Calculated properties

Th₃Na (Pm-3m), neutral native Th interstitial (Thᵢ), 32-atom host supercell, Na-rich regime by GGA-PBEsol (remark: doubtful) -> defect formation energy 0.57 eV
Li2AuGa (F-43m) by r²SCAN -> lattice constant a 6.164 Å, density 7.957 g/cm³, mean distance to the nearest neighbour 2.669 Å, shortest distance between two atoms 2.669 Å [measured: a = 6.188 Å (diffraction)]
GaAlAg₂Te₄ (I-4) by GGA-PBEsol -> volume 29.9 Å³ per atom
ZnCdCl₄ (C2/m), free-standing 2D crystal, 2-layer stack by PBE+D3(BJ) -> mean distance to the nearest neighbour 2.513 Å, height between the outermost atoms 8.763 Å, mean spacing of the layers 5.882 Å
Ti (P6/mmm), (10-10) surface, 10.6 Å film by WC (remark: doubtful: it includes the strain energy of another functional's geometry) -> surface energy 2.55 J/m² [measured: Ti (phase not stated): mean surface energy = 1.7 J/m² (high temperature, printed temperature unit doubtful)]
Ca2OsH6 (Fm-3m), (111) surface, 12.4 Å film by GGA-PBEsol -> surface energy 0.59 J/m²
Al₂NP (R3m), (11-20)-oriented surface, slab thickness = 7.0 Å by PET-OMat-S (machine-learned potential) -> surface energy 0.49 J/m²
SnGeC₂, free-standing 2D crystal by SCAN (remark: doubtful: it includes the strain energy of another functional's geometry) -> energy of mixing from GeC and SnC as such sheets 51.32 meV/atom
orthorhombic plumbous chloride, (010)-oriented surface, slab thickness = 4.5 Å by r²SCAN -> mean distance to the nearest neighbour 2.765 Å, distance between the film's outermost nuclei 2.983 Å, shortest distance between two atoms 2.745 Å
Pd (Fm-3m), neutral Pd vacancy, 27-atom cell, from the pure elements by MACE-MPA-0 (machine-learned potential) -> defect formation energy 1.23 eV [measured: Pd (fcc, Fm-3m): vacancy formation energy = 1.85 eV]
MoTiPdSe₆ (Cm), free-standing 2D crystal, 2-layer stack by PBE+D3(BJ) -> cleavage energy 0.60 J/m²
arsenopyrite iron arsenide sulfide, (010)-oriented surface, slab thickness = 14.0 Å by PET-OMat-S (machine-learned potential) -> surface energy 1.04 J/m²
GaAuSeTe (R3m), (11-20)-oriented surface, slab thickness = 8.6 Å by rVV10 -> ionization potential 5.19 eV
GaAlO3 (Cm), neutral Ga vacancy (6-fold site), 30-atom cell by GGA-PBE -> mean outward shift of the defect site's first shell of neighbours 0.163 Å, largest shift of a host atom 0.322 Å
Zr₂Hf₂Se₃S₅, free-standing 2D crystal by HSE06@PBE -> electron affinity 4.79 eV
MgBaSi (P4/nmm), (100)-oriented surface, slab thickness = 4.6 Å by r²SCAN -> surface energy 0.60 J/m²
tetragonal SrTiO3 (I4/mcm) by vdW-DF-cx (remark: doubtful: it includes the strain energy of another functional's geometry) -> energy of formation -3.39 eV per atom [measured: SrTiO3 (perovskite, Pm-3m): formation enthalpy = -397 kcal/mol (298 K)]
chalcopyrite cadmium silicon diarsenide by r²SCAN -> volume 23.9 Å³ per atom
MgZnO2 (Pmc21), (010) surface, 16.8 Å film by rigid-ion Morse (force field) -> surface energy 1.22 J/m²
kesterite-type copper zinc tin sulphide, neutral Zn-on-Sn antisite defect (ZnSn), 32-atom supercell by r²SCAN (remark: doubtful: the moment doesn't fit the electron count, so bands are partly filled on this k-mesh) -> net spin moment of the cell 0.666 μB, largest spin moment on one atom 0.065 μB
zinc monoxide, thin film exposing the (10-10) face, ≈8 Å thick, O → Se substitution at the outermost O sites by GGA-PBEsol -> mean distance to the nearest neighbour 2.021 Å, height between the outermost atoms 8.370 Å, distance from a replaced site to the nearest atom of the rest of the film 2.332 Å
SnGeTe₂ (Cm), (010)-oriented surface, slab thickness = 8.6 Å by HSE -> calculated smallest direct gap 0.912 eV
PdPt₃Fe₄ (Cmmm) by PW91 -> density of states within about 0.4 eV of the Fermi level 0.760 states/eV per atom, spin polarisation near the Fermi level -44.64 %, largest spin moment on one atom 2.976 μB
KO3Cl phase II (R3m) by r2SCAN+D3(BJ) -> calculated smallest direct gap 5.446 eV [measured: KO3Cl (P21/m): band gap = 8.0 eV (reflection and photoemission yield spectra)]
MnFeCo (Fmm2), (100) surface, 5.5 Å film by GGA-PBEsol -> calculated band gap 0.00 eV
Ti₂ZrHfN₄ (P-1) by GGA-PBEsol -> density of states within about 0.4 eV of the Fermi level 0.387 states/eV per atom
Cu (Fm-3m), (110) surface, 3.8 Å film by AM05 (remark: doubtful) -> density of states within about 0.2 eV of the Fermi level 0.327 states/eV per atom
PtSnS₂Se₂ (P3m1), As at the Se position (AsSe) (site 1 of 4), on 1 of 12 sublattice sites by GGA-PBE (remark: doubtful: it includes the strain energy of another functional's geometry) -> substitution energy 0.84 eV
L10 GaMn (P4/mmm) by GGA-PBEsol -> net moment 1.26 μB per atom
stannite Cu2ZnGeSe4 (I-42m), Mn substituting for Cu, 1 in 8 by GGA-PBE (remark: doubtful) -> substitution energy 0.19 eV
Mg₄CdO₅ (Cm) by SevenNet-0 (machine-learned potential) -> energy of formation -2.31 eV per atom
AlGa₄PAs₄ (Cm), neutral missing Ga atom (VGa) (site 4 of 4), 30-atom cell, μ_i = μ_i(pure element) by r²SCAN (remark: doubtful: it includes the strain energy of another functional's geometry) -> defect formation energy 4.39 eV